First-principles data

When KRbBi2F8 (space group P2/m) is calculated with PBEsol, the volume is 17.6 Å³/atom.

When Ta2WCN2 (space group Amm2) (+2.4% biaxial strain parallel to (100), zero out-of-plane strain) is calculated with r2SCAN, the density of states within about 0.2 eV of the Fermi level is 0.048 states/eV per atom.

We ran mBJ on ordered PbHf0.5Ti0.5O3 (space group Fm-3m) ((001) biaxial strain, ε = +2%) (remark: doubtful) and found that its electron effective mass is 1.22 m_e.

We ran PET-MAD-S 1.6+D3(BJ) (machine-learned potential) on ordered Cd0.5Hg0.5Cl2 (space group C2/m) (remark: without LO-TO splitting) and found that its highest zone-center phonon is 231 cm-1.

Experimentally, In0.5Ga0.5N (alloy, wurtzite, P63mc) has a band gap of 1.75 eV (film, 295 K, optical absorption). When ordered In0.5Ga0.5N (space group P63mc) (at 2 gigapascals) is calculated with HSE06@PBE, the calculated smallest direct gap is 1.331 eV.

We ran HSE06@PBE on scheelite lutetium niobate (at 5 gigapascals) and found that its calculated band gap is 5.86 eV.

Experiment gives Ta4Ni2C (Fd-3m) a = 11.61 Å (eta (filled Ti2Ni type)). When Ta4Ni2C (space group Fd-3m) is calculated with PBE, the lattice constant a is 11.68 Å.

When PtNi3GeSi3 (space group Pm) (+2.4% strain applied along the [010] axis) is calculated with MACE-MPA-0 (machine-learned potential), the volume is 13.4 Å³/atom.

We ran PBEsol on ordered Sn0.125Ge0.125Si0.75O2 (space group C2) ((010) biaxial strain, ε = +2%) and found that its calculated band gap is 3.91 eV.

When PtNiCu2 (space group C2/m) (at 3 gigapascals) is calculated with PBE, the lattice constant a is 8.624 Å, the lattice constant b is 2.662 Å, the lattice constant c is 4.441 Å, the density is 12.66 g/cm³, the mean distance to the nearest neighbour is 2.547 Å and the shortest distance from Ni to its first shell of neighbours is 2.552 Å.

We ran r2SCAN on NbSe2F (space group P4/mmm) and found that its density of states within about 0.2 eV of the Fermi level is 0.373 states/eV per atom and its mean Fermi velocity is 5.698 10⁵ m/s.

When TaNbO5 (space group Pm) (-2.25% strain along the [100] axis, no transverse cell relaxation) is calculated with PBEsol (remark: doubtful), the hole mass (harmonic mean over directions) is 2.121 m_e.

We ran vdW-DF-cx on MgGeO2 (space group P4/nmm) and found that its calculated band gap is 1.41 eV.

When TiV2NbO8 (space group Cmmm) (-1.5% strain applied along the [100] axis) is calculated with PBEsol, the magnetic moment is 0.25 μB/atom.

Experiment gives MgO (Fm-3m) at ambient pressure a band gap of 7.6 eV. We ran PBEsol on h-BN-type magnesia (at 12 gigapascals) and found that its calculated band gap is 3.67 eV.

When In3P2As (space group Cc) is calculated with GFN1-xTB (tight binding), the volume is 27.0 Å³/atom.

In the lab, unstrained ZnS (2H, P63mc) shows a band gap of 3.91 eV (2 K, gap at Gamma). We ran revPBE on wurtzite zinc sulphide ((11-20) biaxial strain, ε = -2.4%) and found that its calculated smallest direct gap is 2.188 eV.

We ran PBEsol on GeCO4 (space group P2) and found that its electron effective mass is 0.62 m_e.

When A15 V3Ni is calculated with PET-OMat-S (machine-learned potential), the volume is 12.7 Å³/atom.

When KGdIr2Se6 (space group P4/mmm) ((001) biaxial strain, ε = +2.4%) is calculated with PET-OMat-S (machine-learned potential), the volume is 24.5 Å³/atom.

When K2Bi2Mn2O7 (space group P-3m1) is calculated with PBE+U, the calculated gap between filled and empty bands at the mesh's k-points, which can be wider than the band gap (0 if under 0.1 eV) is 0.00 eV.

In the lab, HfS2 (P-3m1) shows a highest zone-centre phonon of 338 cm⁻¹ (Raman at room temperature). We ran PET-MAD-S 1.6 (machine-learned potential) on HfS2 (space group P21/c) (remark: without LO-TO splitting) and found that its highest zone-center phonon is 414 cm-1.

We ran SevenNet-l3i5 (machine-learned potential) on WMo2 (space group Fmmm) and found that its lowest optical phonon at the zone centre (negative if imaginary) is 78.63 cm⁻¹.

When CdInAlO4 (space group R3m) is calculated with PBE, the volume is 12.7 Å³/atom.